Calculated properties

LaCoSi [I4₁md, No. 109] by r2SCAN => energy of formation -0.49 eV per atom
DyRh₄Tl₃ [Im3̄m, No. 229] by r2SCAN (remark: 4f moments left out; the magnetic order is undecided) => largest atomic moment 0.12 μB, magnetisation 0.04 T, size of the spin polarisation at Fermi level 23 %, lead of parallel spins over the best other order 2 meV per magnetic atom
KSn2Cl5 [I4/mcm] by HSE06+D3 => calculated band gap 3.71 eV
Ni3Ga2Se2 [R-3m] by r2SCAN => density 7.36 g/cm³, energy above competing phases 198 meV/atom, cohesive energy 3.80 eV/atom, states at Fermi level 0.40 per eV per atom
kaliochalcite (KCu₂H₃O₂(SO₄)₂) by constrained RPA (on PBEsol's bands without spin) => ratio of the cost of moving an electron between two ions to its orbitals' spread by hopping 5.13, ratio U/W of the frontier d bands by constrained RPA 5.48, repulsion U in the frontier d bands by constrained RPA 3.0 eV
CoBr₂ [I4̄2d, No. 122] by r2SCAN+U => calculated least direct gap 3.20 eV [expt.: CoBr2 (P-3m1): band gap 3.0 eV (film, 1 layer, scanning tunnelling spectroscopy)]
CsCu2Br3 [Cmcm] by HSEsol => calculated least direct gap 3.07 eV, density 4.83 g/cm³, energy above competing phases -15 meV/atom [expt.: optical gap 3.89 eV (powder, photoluminescence excitation peak at room temperature)]
BiThGeTaO₈ [I4̄, No. 82] by HSE06 => volume 13.0 Å³ per atom